Simulation summary

Formula  Space group  System  Method  Remark  Result  measured
GeSi5N8  I-4  -3% biaxial strain in the (001) plane  GFN1-xTB (tight binding)  doubtful  hole effective mass (harmonic mean over directions) 2.367 mₑ  -
perovskite KZnF$_3$  Pm$\bar{3}$m  ε_[001] = -1%, uniaxial  PBE  doubtful  hole effective mass (harmonic mean over directions) 1.104 mₑ  -
CrNiPt$_2$Cd$_2$  R3m  -  PBE  not the ground state  density ρ 10.24 g/cm³; average distance from each atom to its closest neighbor 2.648 Å; a 4.363 Å; length of lattice vector c 21.41 Å; mean bond length between the Ni site and its 10 nearest neighbours 2.906 Å  -
VTeO$_3$F  P2$_1$/m  -  PBE+U  -  net magnetic moment μ 0.00 μB per atom  -
cubic YSn$_3$  -  -  LDA  -  heat of formation -0.47 eV atom⁻¹  formation enthalpy = -209.2 kJ/mol (calorimetry)
MgZrBi$_2$  R$\bar{3}$m  ε_[0001] = -0.5%, uniaxial  PBEsol  -  a 4.140 Å; length of lattice vector c 21.66 Å; density ρ 8.267 g/cm³; average distance from each atom to its closest neighbor 2.992 Å; minimum first-shell distance around Mg 3.002 Å; longest Mg bond length in the first coordination shell 3.002 Å  -
AlB7As8  P-6m2  -  rev-vdW-DF2  doubtful: it includes the strain energy of another functional's geometry  heat of formation 0.62 eV atom⁻¹  -
SnZr$_2$WS$_8$  P3m1  -  PBE+SOC  -  near-Fermi-level density of states (DOS, window half-width ≈ 0.4 eV) 0.206 states/eV per atom  -
CdI2-type HfSe$_2$  -  -  PBE+D3(BJ)  -  minimum optical phonon frequency ω$_{min}$ at the Γ point (imaginary modes negative) 97.17 cm⁻¹  -
B2 NiGa  Pm-3m  -  PBE  -  near-Fermi-level density of states (DOS, window half-width ≈ 0.2 eV) 0.449 states/eV per atom; average band velocity magnitude at E$_F$ 6.794 10⁵ m/s; G$_{Hill}$ 41.08 GPa; Hill-averaged Young's modulus 113.0 GPa; C11 171.1 GPa; C12 142.3 GPa  -
Cd7SSe6  Imm2  -  PBE+D3(BJ)  -  computed bandgap 0.73 eV  -
TaP  P$\bar{6}$m2  -0.75% (11$\bar{2}$0) biaxial strain  PBEsol  -  near-Fermi-level density of states (DOS, window half-width ≈ 0.2 eV) 0.150 states/eV per atom; average band velocity magnitude at E$_F$ 4.196 10⁵ m/s; strain energy E$_s$ 2.413 meV per atom; average in-plane normal stress (+ tensile, − compressive) -3.214 GPa  -
Pb$_2$ZrTiO$_6$  Pmm2  -  r²SCAN  doubtful  electron band mass 1.15 mₑ  -
NiAuPb4  I422  -  MACE-MPA-0 (machine-learned potential)  -  heat of formation 0.04 eV atom⁻¹  -
Zn$_4$S$_2$SeTe  P3m1  -  HSE06  -  computed minimum direct band gap 1.311 eV  -
PtNiGeSi  Pm  +3% (100) biaxial strain  r2SCAN+rVV10  -  computed bandgap 0.00 eV  -
BaHgF$_4$  R$\bar{3}$m  P = 2 GPa  PBEsol  -  relative volume variation -2.403 %  -
Hf2CSi  Pmmn  -  r2SCAN+SOC  -  near-Fermi-level density of states (DOS, window half-width ≈ 0.2 eV) 0.218 states/eV per atom  -
TiVO$_4$  Cmmm  +1.2% (100) biaxial strain  PET-OMat-S (machine-learned potential)  -  strain energy E$_s$ 5.050 meV per atom; average in-plane normal stress (+ tensile, − compressive) 6.250 GPa  -
CrTi$_2$VC$_4$  C2/m  +0.8% (100) biaxial strain  r²SCAN  -  longest Ti bond length in the first coordination shell 2.146 Å; lattice strain Δd/d$_0$ of the (100) planes -0.461 %  -
SrFe$_2$TiO$_6$  R32  -  BLYP  not the ground state  near-Fermi-level density of states (DOS, window half-width ≈ 0.2 eV) 0.547 states/eV per atom; spin polarization near E$_F$ -46.04 %; largest on-site spin moment 3.241 μB  -
VPd3  Pm-3m  -  MACE-MPA-0 (machine-learned potential)  -  G$_{Hill}$ 93.01 GPa; Hill-averaged Young's modulus 237.5 GPa; C11 261.8 GPa; C12 135.0 GPa; C44 120.3 GPa; Poisson's ratio (Hill) 0.277  VPd3 (I4/mmm): shear modulus = 75.5 GPa (ultrasonic sound velocities at 10 MHz)
AlBN$_2$  P$\bar{6}$m2  P = 4 GPa  LDA (VWN)  -  hole effective mass (harmonic mean over directions) 1.812 mₑ  -
Cd$_3$MnAs$_2$I$_2$  P3m1  ε_[1$\bar{1}$00] = -1%, uniaxial  PBEsol  -  a 4.434 Å; length of lattice vector c 14.84 Å; density ρ 5.189 g/cm³; average distance from each atom to its closest neighbor 2.608 Å; minimum first-shell distance around As 2.398 Å; longest As bond length in the first coordination shell 2.576 Å  -